DFT results

LiInS$_2$ (R$\bar{3}$m) | CAM-B3LYP | computed band-gap energy: 5.47 eV [measured: LiInS2 (orthorhombic wurtzite-type (beta-NaFeO2 type), Pna21): band gap = 3.72 eV (single crystal, 80 K, optical absorption edge)]
Na3TaSSe3 (R3m) | HSE06 | computed band-gap energy: 3.74 eV
RaF2 (Fm-3m) | HSE06 | computed band-gap energy: 7.89 eV
Li3Sr3P2Sb (P-62m) | GW (G0W0@HSE06) | computed band-gap energy: 2.18 eV
ordered Mo$_{0.5}$W$_{1.5}$IrCu (C222) | PBEsol | computed band-gap energy: 0.00 eV
Ga$_5$AlAs$_2$Sb$_4$ (P3m1) | HSE06 | computed band-gap energy: 0.22 eV
ordered Sc$_{0.5}$Al$_{0.5}$N (I4$_1$/amd), at p = 4 GPa | HSE06 | computed band-gap energy: 2.09 eV
ordered AlP$_{0.5}$As$_{0.25}$Sb$_{0.25}$ (Amm2), -0.75% isotropic strain within the (001) plane | rSCAN | computed band-gap energy: 0.63 eV
Ag2Pd3Zn (P4/mmm) | MS-B86bl | computed band-gap energy: 0.00 eV
CaCu$_2$O$_3$ (Pmmn) | HSE06 | computed band-gap energy: 0.00 eV
CaIrSn (P4/nmm), at p = 6 GPa | PBEsol | computed band-gap energy: 0.00 eV
Fr$_2$KAsH$_2$F$_4$ (I4/mmm) | DD-r²SCANH+SOC | computed band-gap energy: 4.33 eV
SnTiS$_2$Se$_2$ (P3m1) | PBEsol+DMFT | computed band-gap energy: 0.23 eV
Na2AsPS4 (P1) | HSE06 | computed band-gap energy: 2.37 eV
LaSc$_2$Br$_3$At$_6$ (Cm) | r²SCAN | computed band-gap energy: 1.14 eV
AlB$_4$N$_3$P$_2$ (R3m), -3% isotropic strain within the (0001) plane | GFN1-xTB (tight binding) | computed band-gap energy: 0.00 eV